Calculated properties

PBE0 gives SnSSe (space group C2, monoclinic) a calculated widest gap near the Fermi level of 3.131 eV and a calculated gap between filled and empty levels of 3.131 eV. Experimentally, SnSSe (alloy, P-3m1) has a band gap of 1.59 eV (nanostructure, diffuse reflectance).
HSEsol gives the (110) surface of Ni5FeMn4 (space group C2/m, monoclinic) (7.7 Å thick film) a calculated band gap of 0.0 eV.
GGA-PBEsol gives the (100) surface of AlAu2Ti5 (space group I4/mmm, tetragonal) (8.0 Å thick film) a surface energy of 1.9 J/m2.
HISS gives the (001) surface of pyrite-type FeTe2 (space group Pa-3, cubic) (6.2 Å thick film) (remark: doubtful: this k-mesh is coarse for a metal) an electron affinity of 3.9 eV.
GGA-PBEsol predicts that the (110) surface of AlRu3Ta4 (space group P4/mmm, tetragonal) (10.6 Å thick film) has a work function of 4.5 eV.
rev-vdW-DF2 predicts that the (110) surface of ordered SrMg0.5Zn0.5 (space group P4/mmm, tetragonal) (13.7 Å thick film) has a work function of 2.8 eV.
r2SCAN+rVV10 predicts that the (100) surface of NiSc3C4 (space group Immm, orthorhombic) (3.4 Å thick film) has a calculated band gap of 0.0 eV. In experiments on bulk NiSc3C4 (Immm), the band gap is 0 eV (a metal, no gap).
rev-vdW-DF2 predicts that the (010) surface of Ca5SrS6 (space group C2/m, monoclinic) (12.1 Å thick film) (remark: doubtful: it includes the strain energy of another functional's geometry) has a surface energy of 1.1 J/m2.
GGA-PBEsol predicts that InCu8 (space group I4/mmm, tetragonal) has a bulk modulus of 150 GPa.
r²SCAN gives a neutral Cu interstitial in Cu2BaO3 (space group Cmmm, orthorhombic) (supercell size: 36 atoms) a largest shift of a host atom of 0.489 Å.
HSE gives ordered In0.75Al0.25Sb0.625P0.125As0.25 (space group Imm2, orthorhombic) (remark: doubtful: it includes the strain energy of another functional's geometry) an energy of mixing from In3AlP3As and In3AlSb3As in the Amm2 structure of 21.53 meV/atom.
GGA-PBEsol predicts that AgPd3Fe (space group C2/m, monoclinic) has a mean distance from Ag to its 12 nearest neighbours of 2.795 Å.
sX-LDA predicts that AlLiRb2F6 (space group P-3m1, trigonal) has a calculated smallest direct gap of 9.199 eV.
v2-sregTM gives TaZrCrC3 (space group Imm2, orthorhombic) a density of states within about 0.4 eV of the Fermi level of 0.355 states/eV per atom, a spin polarisation near the Fermi level of 36.56 % and a largest spin moment on one atom of 2.192 μB.
GGA-PBEsol predicts that the (110) surface of Ni4Pt5Co (space group P4/mmm, tetragonal) (5.7 Å thick film) has a calculated band gap of 0.0 eV.
r²SCAN predicts that ordered ZnAl0.5In1.5SiN4 (space group C2, monoclinic) has a mean electron effective mass of 0.22 m_e.
GGA-PBEsol gives Ge incorporated on the Al sublattice (8-fold site) in Al3Ni4Hf (space group R-3m, rhombohedral) (substitution level 1/12) a substitution energy of 1.0 eV.
r2SCAN+rVV10 gives a neutral Co-on-Sn antisite defect in Sn2Pt9Co (space group P4/mmm, tetragonal) (supercell size: 24 atoms) (remark: not the ground state; doubtful) a net spin moment of the cell of 10.79 μB.
HISS predicts that the (110) surface of PdPtMo (space group Imm2, orthorhombic) (11.2 Å thick film) has a work function of 5.2 eV.
r²SCAN gives the (010) surface of Ca2Zn3In (space group Cm) (4.5 Å film) a mean distance to the nearest neighbour of 2.733 Å, a distance between the film's outermost nuclei of 2.615 Å and a shortest distance between two atoms of 2.479 Å.
HSE predicts that a neutral Pd-on-Zr antisite in ZrPtPd2 (space group P4/mmm) (32-atom cell) (remark: doubtful: the average over energy may be far from the value at the Fermi level itself, and can even change the other way) has a density of states within about 0.4 eV of the Fermi level of 0.254 states/eV per atom.
r²SCAN predicts that a neutral La interstitial in Ta2La2O5Se2 (space group I4/mmm, tetragonal) (supercell size: 33 atoms) (remark: doubtful: the average over energy may be far from the value at the Fermi level itself, and can even change the other way) has a density of states within about 0.4 eV of the Fermi level of 0.356 states/eV per atom.
r²SCAN predicts that the (010) surface of PdPtSi (space group Amm2, orthorhombic) (14.9 Å thick film) (remark: doubtful: the cells may differ in a second way, such as a distortion that only some of them made, so their differences needn't come from the stated change) has a distance between the film's outermost nuclei of 14.00 Å.
GGA-PBEsol gives the (001) surface of UB12 (space group Fm-3m, cubic) (7.4 Å thick film) a work function of 5.2 eV. In experiments on UB12 (Fm-3m), the work function is 2.89 eV (thermionic emission).
GGA-PBEsol gives a neutral Te vacancy in CsCrTe2 (space group R-3m) (28-atom cell, from the pure elements) a formation energy of 2.4 eV.
GGA-PBEsol predicts that ScAuCuGa (space group F-43m) has a calculated band gap of 0.0 eV.
LDA gives Hf substituting for U in UTl3 (space group Pm-3m) (1 in 8) a density of states within about 0.4 eV of the Fermi level of 1.625 states/eV per atom, a spin polarisation near the Fermi level of 8.11 %, a net spin moment of the cell of 3.494 μB and a largest spin moment on one atom of 2.479 μB.
PBEsol+DMFT predicts that FeIrZr (space group Imma, orthorhombic) has a calculated band gap of 0.0 eV.
r²SCAN predicts that the (100) surface of Ga2MoTi3 (space group Cmmm, orthorhombic) (8.5 Å thick film) has a work function of 4.5 eV.
r²SCAN gives O incorporated on the N sublattice in AlIn5NP5 (space group P1, triclinic) (substitution level 1/4) a calculated gap between filled and empty levels of 0.000 eV.
GAM gives a (100) film of AlIn8 (t ≈ 10 Å, outermost In atoms replaced with Pb) (remark: doubtful) a density of states within about 0.2 eV of the Fermi level of 0.548 states/eV per atom.
GGA-PBEsol predicts that the (100) surface of AlGaBAs3 (space group Imm2, orthorhombic) (5.6 Å thick film) (remark: doubtful) has a work function of 5.0 eV.